DFT results

formula, space group, system, lab value, functional, remark, result
InTe2, C2/m, -, -, vdW-DF2, doubtful: this method may have relaxed the cell to another structure than the given one, N(E) within ~0.2 eV of EF 0.328 states/eV per atom
AuVTe2, R-3m, under an applied pressure of 15 GPa, -, WC, -, N(E) within ~0.2 eV of EF 0.420 states/eV per atom
bcc Fe, Im-3m, +2% biaxial strain in the (110) plane, "unstrained Fe (Im-3m): ordered moment = 2.2 μB (for Fe, neutron scattering); unstrained Fe (α, Im-3m): magnetic anisotropy constant = 0.05 MJ/m³ (K1)", PBEsol, -, N(E) within ~0.2 eV of EF 0.948 states/eV per atom; mean Fermi speed 4.066 10⁵ m/s; spin polarisation near the Fermi level 44.32 %; maximum site-projected spin moment 2.133 μB; E_MAE (easy axis > 0) -0.017 meV/atom; magnetocrystalline anisotropy energy density (positive for an easy axis) -0.250 MJ/m³
NbMoCN, P3m1, -, -, r2SCAN-L, -, N(E) within ~0.2 eV of EF 0.398 states/eV per atom
trichromium silicide, Fm-3m, -, "Cr3Si (Pm-3n): shear modulus = 137 GPa, Young's modulus = 342 GPa (single crystal, Voigt-Reuss mean of ultrasonic elastic constants)", PBEsol, -, N(E) within ~0.2 eV of EF 0.873 states/eV per atom; mean Fermi speed 2.926 10⁵ m/s; spin polarisation near the Fermi level -2.04 %; Hill shear modulus 93.27 GPa; modulus of elasticity (Hill average) 246.8 GPa; c11 300.9 GPa
TiAuNiGa, F-43m, -, -, HSE06, -, N(E) within ~0.2 eV of EF 0.375 states/eV per atom; mean Fermi speed 5.936 10⁵ m/s
MnFe3Co3, Fmm2, -, -, MS-B86bl, -, N(E) within ~0.2 eV of EF 0.661 states/eV per atom; spin polarisation near the Fermi level -22.37 %; maximum site-projected spin moment 2.910 μB
In2Sn7, P-31m, -, -, PBEsol+D3(BJ), -, N(E) within ~0.2 eV of EF 0.441 states/eV per atom
ordered MnHgS1.5Te0.5, Pmmm, -, -, HSE06, not the ground state, N(E) within ~0.2 eV of EF 0.093 states/eV per atom; spin polarisation near the Fermi level 8.61 %; maximum site-projected spin moment 4.599 μB
Co2GaGe, Fm-3m, "+2.25% uniaxial deformation along [111], cell otherwise fixed", -, WC, -, N(E) within ~0.2 eV of EF 0.397 states/eV per atom; mean Fermi speed 4.651 10⁵ m/s; spin polarisation near the Fermi level 33.05 %; maximum site-projected spin moment 0.617 μB; E_MAE (easy axis > 0) -0.005 meV/atom; magnetocrystalline anisotropy energy density (positive for an easy axis) -0.065 MJ/m³
Fe2Au6Cu, C2/m, -, -, PBEsol, -, N(E) within ~0.2 eV of EF 0.835 states/eV per atom; spin polarisation near the Fermi level -66.63 %; maximum site-projected spin moment 3.063 μB
HfRuGa2, Cmcm, cell parameters taken from HfCoGa2, -, PBEsol, -, N(E) within ~0.2 eV of EF 0.737 states/eV per atom
Sc2Zn, I4/mmm, -, -, LAK, -, N(E) within ~0.2 eV of EF 1.149 states/eV per atom; mean Fermi speed 2.110 10⁵ m/s
HfAgSi2, P4/nmm, cell parameters taken from HfCuSi2, -, MS2, -, N(E) within ~0.2 eV of EF 0.349 states/eV per atom
Ge3Te4, R-3m, -, -, vdW-DF, doubtful, N(E) within ~0.2 eV of EF 0.533 states/eV per atom
Ag7Cu, Fmmm, -, -, HSE12s, -, N(E) within ~0.2 eV of EF 0.252 states/eV per atom
AlIn2N2P, P3m1, +2.25% [11-20]/[1-100] shear strain, -, BLYP, -, N(E) within ~0.2 eV of EF 0.100 states/eV per atom
Ni2SnCuIn2, P-6m2, -, -, LDA, -, N(E) within ~0.2 eV of EF 0.559 states/eV per atom
HfTi3Ge4, Pmmm, -, -, LAK, -, N(E) within ~0.2 eV of EF 0.438 states/eV per atom
Cd6LaSc, P4/mmm, -, -, rMS-RPBEl, -, N(E) within ~0.2 eV of EF 0.378 states/eV per atom
PtBi2, C2/m, -, -, rev-vdW-DF2, -, N(E) within ~0.2 eV of EF 0.384 states/eV per atom
CrFe5Cu2, I4/mmm, -, -, PBEsol, doubtful, N(E) within ~0.2 eV of EF 0.930 states/eV per atom; spin polarisation near the Fermi level -38.83 %; Hill shear modulus 102.0 GPa; modulus of elasticity (Hill average) 261.9 GPa; c11 281.2 GPa; c12 179.1 GPa
AuAg4NiSn2, Amm2, -, -, LDA, -, N(E) within ~0.2 eV of EF 0.392 states/eV per atom
Ce2O2S, P-3m1, +1% (0001) biaxial strain, -, PBEsol, doubtful, N(E) within ~0.2 eV of EF 2.527 states/eV per atom